First-principles data

When C16H8F2N2S2 in P21/c is calculated with SevenNet-l3i5 (machine-learned potential) (remark: doubtful: it includes the strain energy of another functional's geometry), the formation energy is -0.1 eV/atom. We ran MACE-MPA-0 (machine-learned potential) on Ti3Co3Al2 in R32 and found that its volume is 14 Å³/atom. We ran r2SCAN on Pt7Cu in Fm-3m (+3% biaxial strain in the (001) plane) (remark: doubtful) and found that its energy relative to the unstrained cell is 19.76 meV/atom. We ran r2SCAN on B11 TiAu (under biaxial strain of +3% in the (110) plane) and found that its reflectance at 589 nm is 58.17 %, its refractive index at 589 nm is 3.113, its extinction coefficient at 589 nm is 3.585, its refractive index at 193 nm is 1.529 and its extinction coefficient at 193 nm is 2.295. When the strontium calcium magnesium chloride Sr₂CaMgCl₈ in Cmmm is calculated with HSE06, the lattice constant a is 9.141 Å, the lattice constant b is 9.177 Å, the lattice constant c is 8.398 Å, the density is 2.466 g/cm³, the mean distance to the nearest neighbour is 2.641 Å and the shortest distance from Cl to its first shell of neighbours is 2.533 Å. When beta-Nb₂C is calculated with LDA, the density of states within about 0.2 eV of the Fermi level is 0.451 states/eV per atom. When LiCu₃ intermetallic in Pm3̄m is calculated with HSE06, the longitudinal speed of sound in a polycrystal is 4.389 km/s, the transverse speed of sound in a polycrystal is 2.263 km/s and the elastic Debye temperature is 327.8 K. When the magnesium ruthenium cobalt carbide MgRu₂CoC in P4/mmm is calculated with RPA@PBEsol (remark: doubtful: it includes the strain energy of another functional's geometry), the formation energy is 0.1 eV/atom. We ran r2SCAN on TiIr₄Cu intermetallic in F4̄3m and found that its theoretical band gap is 0.0 eV. We ran rVV10 on C₂N₄O₄S₃ in C2/c (external pressure of 3 GPa) and found that its hole mass (harmonic mean over directions) is 2.329 m_e. When the magnesium cadmium zinc telluride Mg₃Cd₂ZnTe₆ in P4̄m2 (+1% axial strain in the [001] direction) is calculated with HSE06, the mean transverse strain is -0.391 %. We ran r²SCAN+rVV10 on the palladium gold telluride Pd₂AuTe₆ in P3̄1m and found that its formation energy is -0.3 eV/atom. We ran rVV10 on C₈H₉NSe in P1̄ (under biaxial strain of -0.75% in the (001) plane) and found that its lattice constant a is 5.995 Å, its lattice constant b is 7.830 Å, its lattice constant c is 8.719 Å, its density is 1.686 g/cm³, its mean distance to the nearest neighbour is 1.159 Å and its shortest distance from N to its first shell of neighbours is 1.041 Å. We ran r2SCAN on MnCu4ZnGaSn in P4/mmm and found that its magnetic moment is 0.5 μB/atom. When the silver iron tin sulfide Ag₂FeSnS₄ in Fmm2 (under biaxial strain of -1% in the (001) plane) is calculated with PBEsol, the volume is 22 Å³/atom. Measurements on unstrained Ag2FeSnS4 (I-42m) find a volume of 22.57 Å³/atom (diffraction). We ran r2SCAN on RuAl₂ intermetallic in I4/mmm (under biaxial strain of +0.75% in the (100) plane) and found that its lattice constant c is 8.502 Å, its density is 6.201 g/cm³, its mean distance to the nearest neighbour is 2.589 Å, its shortest distance from Ru to its first shell of neighbours is 2.589 Å, its longest distance from Ru to its first shell of neighbours is 3.145 Å and its strain normal to the (100) plane is -0.508 %. Experimentally, unstrained RuAl2 (Fddd) has a density of 6.206 g/cm³ (X-ray).